Tb8CrTe13Cl (Cmc21): theory against experiment

Volume. Measurements give 28.20 Å³/atom (153 K, diffraction). Calculations give 28.38 Å³/atom with r2SCAN+rVV10 and 28.86 Å³/atom with DFT (r2SCAN).